DFT results

Within GGA-PBEsol, w-BN (space group P63mc) is found to have an average volume per atom of 5.9 A^3/atom. In experiments on BN (F-43m), the volume is 5.91 Å³/atom (diffraction). Within MACE-MPA-0 (machine-learned potential), ordered In$_{0.5}$Ga$_{0.5}$FeO$_3$ (space group P$\bar{3}$m1) is found to have an average volume per atom of 11.7 A^3/atom. Within GGA-PBE, Sc2GeSiO7 (space group Cm) is found to have an average volume per atom of 12.3 A^3/atom. Within SevenNet-l3i5 (machine-learned potential), TlGaSSe (space group R3m) is found to have an average volume per atom of 23.7 A^3/atom. Within GGA-PBEsol, ZrSiC$_2$ (space group P3m1) is found to have an average volume per atom of 13.1 A^3/atom. Within MACE-MPA-0 (machine-learned potential), MgCd3Zn4O8 (space group P3m1) (-1% biaxial strain in the (0001) plane) is found to have an average volume per atom of 13.8 A^3/atom. MgAl3 (space group Cmmm) (-3% biaxial strain in the (001) plane) was studied in r2SCAN meta-GGA, where its average volume per atom equals 16.7 A^3/atom. Within GGA-PBEsol, ordered Cd$_{0.5}$Zn$_{0.5}$O (space group Pmc2$_1$) (P1 ordered phase, 67% dissimilar pairs) is found to have an average volume per atom of 13.9 A^3/atom. Within GGA-PBE, ordered PtNiGe$_{0.25}$Si$_{1.75}$ (space group Pm) is found to have an average volume per atom of 14.0 A^3/atom. NaTaSO$_2$ (space group P4/mmm) ((110) in-plane biaxial strain of -1%) was studied in DFT-LDA, where its average volume per atom equals 14.7 A^3/atom. Within r2SCAN meta-GGA, rutile GeO$_2$ (space group P4$_2$/mnm) ((001) in-plane biaxial strain of +0.5%) is found to have an average volume per atom of 9.4 A^3/atom. Experimentally, unstrained GeO2 (P42/mnm) has a volume of 9.23 Å³/atom (diffraction). Within PET-OMat-S (machine-learned potential), CoB (space group Pnma) (under uniaxial strain of -1.2% in the [010] direction) is found to have an average volume per atom of 7.7 A^3/atom. Measurements on unstrained CoB (Pnma) find a volume of 7.86 Å³/atom (diffraction).